DFT results

Calculations on CaMg8Rh4 in C2/m with r2SCAN meta-GGA yield a lattice parameter a of 10.79 Å, a lattice parameter b of 9.114 Å and a c of 5.774 Å.
Calculations on the Zr_La defect in CaLa2Ag6 in P6/mmm (1 in 6) with r2SCAN meta-GGA yield a lattice parameter a of 8.278 Å, a c of 3.571 Å, an average of the 14 shortest interatomic distances from the doping site of 3.213 Å and a ΔV_atom/V_atom of -3.752 %.
Calculations on the Zr_Ti defect (12-fold site) in Ti2As in P31m (1 in 18) with r2SCAN meta-GGA yield a lattice parameter a of 6.851 Å, a c of 3.600 Å, an average of the 12 shortest interatomic distances from the doping site of 2.903 Å and a ΔV_atom/V_atom of 1.703 %.
Calculations on the C_B defect (next to 1 B and 8 Fe) in Fe6B2Ge in Immm (1 in 8) with DFT (PBEsol) yield a lattice parameter a of 6.605 Å, a lattice parameter b of 6.946 Å, a c of 7.558 Å, an average of the 9 shortest interatomic distances from the doping site of 2.063 Å and a ΔV_atom/V_atom of -0.620 %.
With r2SCAN meta-GGA, we obtain for the Bi_Mn defect in MnCr2SnO6 in R3 (1 in 4) a lattice parameter a of 5.237 Å, a c of 13.88 Å, an average of the 6 shortest interatomic distances from the doping site of 2.337 Å and a ΔV_atom/V_atom of 3.093 %.
Calculations on the Sn_Ge defect in Ba4Zn3Ge in Pmm2 (1 in 4) with r2SCAN meta-GGA yield a lattice parameter a of 4.630 Å, a lattice parameter b of 5.233 Å, a c of 11.48 Å, an average of the 2 shortest interatomic distances from the doping site of 2.732 Å and a ΔV_atom/V_atom of 1.623 %.
Calculations on the Sb_Bi defect in LaSc2BiO6 in Pmm2 (1 in 4) with r2SCAN meta-GGA yield a lattice parameter a of 3.813 Å, a lattice parameter b of 7.807 Å, a c of 5.028 Å, an average of the 4 shortest interatomic distances from the doping site of 2.088 Å and a ΔV_atom/V_atom of 0.123 %.
Calculations on the Y_Gd defect in GdCoC in P42/mmc (12.5% Y) with DFT (PBEsol) yield a lattice parameter a of 3.584 Å, a c of 6.957 Å, an average of the 4 shortest interatomic distances from the doping site of 2.487 Å and a ΔV_atom/V_atom of -0.233 %.
Calculations on Sn substituting for Al in Ga2AlAsSe3 in Cm (1 in 6) with r2SCAN meta-GGA yield a lattice parameter a of 13.11 Å, a lattice parameter b of 3.943 Å, a c of 6.856 Å, an average of the 4 shortest interatomic distances from the doping site of 2.667 Å and a ΔV_atom/V_atom of 1.708 %.
With r2SCAN meta-GGA, we obtain for Ti4AlC3 in P63/mmc a lattice parameter a of 3.073 Å and a c of 23.57 Å.
With r2SCAN meta-GGA, we obtain for the Cl_O defect (4-fold site) in TiTa3O6 in R-3 (1 in 24) a lattice parameter a of 7.968 Å, a c of 14.56 Å, an average of the 4 shortest interatomic distances from the doping site of 2.620 Å and a ΔV_atom/V_atom of 2.103 %.
With DFT (PBEsol), we obtain for HfRuCo2B in P2/m a lattice parameter a of 3.848 Å, a lattice parameter b of 3.848 Å and a c of 4.041 Å.
With rVV10, we obtain for GeSbF5 in P1 a lattice parameter a of 5.777 Å, a lattice parameter b of 6.241 Å and a c of 7.166 Å.
With HSE06 hybrid DFT, we obtain for the S_Br defect in Y3O4Br in Cmcm (1 in 4) a lattice parameter a of 4.054 Å, a lattice parameter b of 11.67 Å, a c of 11.59 Å, an average of the 24 shortest interatomic distances from the doping site of 3.593 Å and a ΔV_atom/V_atom of -0.415 %.
Calculations on LaNi6Ge4 in P-6m2 with r2SCAN meta-GGA yield a lattice parameter a of 6.789 Å and a c of 3.854 Å.
With r2SCAN meta-GGA, we obtain for Ba5As2 in P-1 a lattice parameter a of 7.725 Å, a lattice parameter b of 8.782 Å and a c of 9.711 Å.
With r2SCAN meta-GGA, we obtain for the Ta_Sn defect in CdSnO3 in Pnma (25% Ta) a lattice parameter a of 5.618 Å, a lattice parameter b of 7.953 Å, a c of 5.507 Å, an average of the 6 shortest interatomic distances from the doping site of 2.007 Å and a ΔV_atom/V_atom of 1.516 %.
With r2SCAN meta-GGA, we obtain for the Ag_Mg defect in Ba2MgH6 in Fm-3m (1 in 8) a lattice parameter a of 8.094 Å, an average of the 6 shortest interatomic distances from the doping site of 1.894 Å and a ΔV_atom/V_atom of 0.154 %.
With r2SCAN+D3(BJ), we obtain for the S_Te defect in h-GaTe (1 in 16) a lattice parameter a of 4.040 Å, an average of the 3 shortest interatomic distances from the doping site of 2.404 Å and a ΔV_atom/V_atom of -1.645 %.
Calculations on Na2YScSe4 in P2/m with HSE06 hybrid DFT yield a lattice parameter a of 6.974 Å, a lattice parameter b of 4.024 Å, a c of 7.316 Å, a density of 4.228 g/cc, an average nearest-neighbour interatomic distance of 2.825 Å and a mean nearest-neighbour (NN) distance of scandium for a coordination number of 6 of 2.750 Å.
With r2SCAN+D3(BJ), we obtain for the Nb_Ta defect in ZrTaSe2Te2 in P-3m1 (14.3% Nb) (remark: doubtful: the cells may differ in a second way, such as a distortion that only some of them made, so their differences needn't come from the stated change) a lattice parameter a of 3.742 Å, a c of 13.00 Å, an average of the 6 shortest interatomic distances from the doping site of 2.848 Å and a ΔV_atom/V_atom of 0.520 %.
Calculations on Sc2GeTe in P63/mmc with r2SCAN meta-GGA yield a lattice parameter a of 4.023 Å, a c of 13.40 Å, a density of 5.131 g/cc, an average nearest-neighbour interatomic distance of 2.802 Å and a shortest interatomic distance d_min of 2.735 Å.
With r2SCAN meta-GGA, we obtain for ZrTa3Al2C2 in P3m1 a lattice parameter a of 3.123 Å and a c of 14.12 Å.
Calculations on Zr substituting for Lu (site 2 of 2) in Lu2TaNbO8 in P2 (1 in 4) with r2SCAN meta-GGA yield a lattice parameter a of 5.055 Å, a lattice parameter b of 5.318 Å, a c of 5.214 Å, an average of the 8 shortest interatomic distances from the doping site of 2.227 Å and a ΔV_atom/V_atom of -1.696 %.
Calculations on Ag2CuSnS4 in I-4 with r2SCAN meta-GGA yield a lattice parameter a of 5.710 Å and a c of 10.89 Å.
With r2SCAN meta-GGA, we obtain for the N_O defect in KCdCO3F in P-6c2 (1 in 18) a lattice parameter a of 5.125 Å, a c of 8.897 Å, an average distance from the dopant atom to the nearest neighboring atom of 1.306 Å and a ΔV_atom/V_atom of 0.594 %.
Calculations on RbPS3 in Immm with r2SCAN meta-GGA yield a lattice parameter a of 7.028 Å, a lattice parameter b of 8.631 Å and a c of 9.340 Å. Experimentally, it has a = 6.953 Å (single crystal, 223 K, single-crystal X-ray diffraction, on the paper's own axes).
Calculations on IrPt23Ag8 in P4/mmm with r2SCAN meta-GGA yield a lattice parameter a of 7.932 Å and a c of 7.925 Å.
With DFT (PBEsol), we obtain for the Al_Ga defect in MnCuGa in P-62m (1 in 9) a lattice parameter a of 6.978 Å, a c of 2.714 Å, an average of the 12 shortest interatomic distances from the doping site of 2.634 Å and a ΔV_atom/V_atom of 0.010 %.
Calculations on Al substituting for Si in Y3Si2 in P4/mbm (6.25% Al) with r2SCAN meta-GGA yield a lattice parameter a of 7.511 Å, a c of 4.262 Å, an average distance from the dopant atom to the nearest neighboring atom of 2.508 Å and a ΔV_atom/V_atom of 0.797 %.
Calculations on Sr5Ag3 in Fmmm with r2SCAN meta-GGA yield a lattice parameter a of 11.91 Å, a lattice parameter b of 11.96 Å and a c of 16.08 Å.
With DFT (PBEsol), we obtain for Ti2Mn2Ir2GaSi in P-4m2 a lattice parameter a of 4.174 Å and a c of 5.918 Å.